Calculated properties

- c-BN: rev-vdW-DF2 VRH shear modulus G 383.4 GPa, isotropic Young's modulus in the Voigt–Reuss–Hill (VRH) scheme 858.0 GPa, relative energy vs. the wurtzite polymorph -19.00 meV/atom, ν$_H$ 0.119, Vickers hardness (empirical model) 57.90 GPa [experimental value: shear modulus = 399 GPa (zincblende, single crystal, Brillouin scattering), Young's modulus = 900 GPa (cubic, polycrystal, sintered), Poisson's ratio = 0.121 (cubic, 298 K, isotropic aggregate average from single-crystal elastic constants), Knoop hardness = 4700 kgf/mm² (cubic, HK 50)]
- rock-salt CaSe [Fm-3m]: PET-OMAD-S (machine-learned potential) volume per atom 25.3 Å^3/atom
- antifluorite Rb$_2$Se [No. 225]: PBEsol calculated bandgap 1.82 eV
- SnAuLi$_2$ [No. 216]: r2SCAN volume per atom 17.1 Å^3/atom [experimental value: volume = 16.68 Å³/atom (diffraction)]